Calculated properties

According to DFT-PBE, MoPt2-type Ni$_{2}$V (at 1.5 GPa) has an average volume per atom of 11.4 A^3/atom. Experimentally, Ni2V (Immm) at ambient pressure has a volume of 11.57 Å³/atom (diffraction). According to revPBE+D3(BJ), AuCuSn2 in P-3m1 (-1.5% biaxial strain in the (10-10) plane) has a density of electronic states g(E) within roughly 0.2 eV on either side of the Fermi level of 0.314 states/eV per atom, an average band velocity magnitude at E$_{F}$ of 11.43 10⁵ m/s, a strain energy of 3.083 meV per atom and a mean biaxial stress (tension positive) of -1.752 GPa.